DFT results

According to DFT-PBEsol, Zr₃HfAl₈ (P3m1, #156) has a lowest zone-centre optic mode frequency (negative when imaginary) of 110.1 cm^-1.
According to DFT-r2SCAN, InAl₃AsSb₃ (Cm, #8) (at 1 GPa) has a theoretical smallest valence-to-conduction band gap at the same k-point of 0.800 eV.
According to DFT-HSE06, sodium cobalt oxide (P4/nmm, #129) (remark: not the ground state) has a largest atomic spin magnetic moment of 2.951 Bohr magnetons.
In the lab, SbOF (Pnma) shows a volume of 16.62 Å³/atom (diffraction). According to DFT-HSE06, antimony(III) oxide fluoride (R-3m, #166) has a mean atomic volume of 16.1 Å³/atom.
According to PET-OMat-S (machine-learned potential), Zr₂AuZn (I4/mmm, #139) (remark: without LO-TO splitting) has a highest-frequency Γ mode without LO–TO splitting of 197 cm^-1.
At the DFT-r2SCAN level, CoNiHg₂ (P4/mmm, #123) shows a length of lattice vector a of 4.378 Å, a c of 3.274 Å, a theoretical density of 13.73 g cm⁻³, an average nearest-neighbor distance of 2.734 Å and an average distance d_avg from Hg to the 8 nearest atoms of 2.734 Å.
According to TM, SnGeSi₄ (P3m1, #156) (at 4 GPa) has a theoretical band gap of 0.00 eV.
At the BEEF-vdW level, LaY₂Cu (P4mm, #99) shows a lowest zone-centre optic mode frequency (negative when imaginary) of 87.31 cm^-1.
According to M06-SX, In₂Ga₂P₃Bi (Cmm2, #35) has a theoretical smallest valence-to-conduction band gap at the same k-point of 0.293 eV.
Experimentally, Cu2ZnSiSe4 (wurtz-stannite, Pmn21) has a band gap of 2.2 eV (indirect, E parallel to c, extrapolated to 0 K). According to sX-LDA, Cu2ZnSiSe4 (I-42m) has a theoretical band gap of 1.83 eV.
According to DFT (LDA), KAgTe (P-6m2, #187) has a lowest zone-centre optic mode frequency (negative when imaginary) of 59.85 cm^-1.
According to PET-MAD-S 1.6 (machine-learned potential), GeSi₅C₂ (Pmm2, #25) (remark: without LO-TO splitting) has a highest-frequency Γ mode without LO–TO splitting of 705 cm^-1.